- GdTa3O9 [P2_1/m, #11]: PBE+U E_form -3.5 eV/atom
- rhombohedral bismuth ferrite, +1.5% biaxial strain in the (0001) plane: PBEsol atomic volume 12 Å³/atom; vs measured: unstrained BiFeO3 (R3c): volume = 12.46 Å³/atom (298 K, diffraction)
- ordered Sc0.25In0.75N [Cm, #8]: PBEsol atomic volume 15 Å³/atom
- CsCdF2I [Pmmm]: PBE bulk modulus B_0 30 GPa
- Ta3Ge4Si2 [C2, #5], +1.5% shear strain between [010] and [001]: rev-vdW-DF2 average DOS within approximately ±0.2 eV of the Fermi level 0.394 states/eV per atom, total energy per atom referenced to zero strain 1.218 meV per atom, τ 1.630 GPa
- HfCrN2 [P-6m2, #187], on the lattice of HfMoN2: PBEsol (remark: doubtful) average distance from each atom to its closest neighbor 2.168 Å, average distance from the Cr site to its 6 nearest neighbors 2.107 Å
- Ca2BiVO6 [I4/m, #87]: PBE calculated minimum direct energy gap 0.694 eV
- CsCl-type ZrRu, +1.2% biaxial strain in the (001) plane: PET-OMAD-S (machine-learned potential) total energy per atom referenced to zero strain 5.580 meV per atom, mean biaxial stress (tension positive) 4.407 GPa
- 19H-silicon carbide [P3m1, #156]: PBEsol calculated E_gap 1.9 eV; vs measured: SiC (α, P63mc): band gap = 3.02 eV (indirect)
- KBiZr2O6 [P4/mmm, #123]: PBEsol calculated E_gap 2.0 eV
- HfTa2Si6 [C222, #21], +2.4% biaxial strain in the (010) plane: PBE average DOS within approximately ±0.2 eV of the Fermi level 0.231 states/eV per atom, total energy per atom referenced to zero strain 22.24 meV per atom, mean biaxial stress (tension positive) 9.401 GPa
- Cu7Ni [Fm-3m, #225]: PBEsol atomic volume 11 Å³/atom
- ordered ZnSe0.5Te0.5 [P-4m2, #115]: GW (G0W0@PBE) calculated minimum direct energy gap 1.438 eV; vs measured: ZnSe0.5Te0.5 (alloy, F-43m): band gap = 2.12 eV
- ordered MgSn0.5Si0.5O3 [R3, #146], +3% biaxial strain in the (0001) plane: PBE strain perpendicular to the (0001) plane -1.491 %
- Zr4WC5 [R-3m], -3% uniaxial strain along [0001]: MACE-MPA-0 (machine-learned potential) atomic volume 12 Å³/atom
- ReSSe [P-6m2]: optB88-vdW atomic volume 20 Å³/atom